DFT results

- SiO2 [P1, triclinic]: HSE06@PBE calculated widest gap near the Fermi level 7.465 eV, calculated gap between filled and empty levels 7.465 eV [measured: SiO2 (phase not stated): band gap = 9.0 eV (300 K)]
- sphalerite (ZnS), Cl atom occupying a S lattice site (Cl(S)), 1 in every 16 substituted: PBEsol calculated widest gap near the Fermi level 1.952 eV, calculated gap between filled and empty levels 0.000 eV [measured: undoped ZnS (sphalerite, F-43m): band gap = 3.6 eV (at Γ)]
- Zr2O2TeS [P2_1, monoclinic]: HSE06+D3(BJ) calculated widest gap near the Fermi level 2.476 eV, calculated gap between filled and empty levels 2.476 eV
- ordered Sc0.5In0.25Al0.25N [Pmm2, orthorhombic]: HSE03 calculated widest gap near the Fermi level 2.134 eV, calculated gap between filled and empty levels 2.134 eV
- molybdenite (MoS2) [P6_3/mmc, hexagonal], with +2% equibiaxial strain applied parallel to (0001): HSE06@PBE calculated widest gap near the Fermi level 1.180 eV, calculated gap between filled and empty levels 1.180 eV
- Al2GaScO6 [R3, rhombohedral], In atom occupying a Ga lattice site (In(Ga)), 1 in every 4 substituted: LDA calculated widest gap near the Fermi level 4.226 eV, calculated gap between filled and empty levels 4.226 eV
- 2H-SiC [P6_3mc, hexagonal], with +1.5% equibiaxial strain applied parallel to (0001): GFN1-xTB (tight binding) calculated widest gap near the Fermi level 2.611 eV, calculated gap between filled and empty levels 2.611 eV [measured: unstrained SiC (P63mc): band gap = 3.33 eV (optical)]
- ordered Na0.5Li0.5AgCl2 [Pmm2, orthorhombic]: HSE06 calculated widest gap near the Fermi level 3.566 eV, calculated gap between filled and empty levels 3.566 eV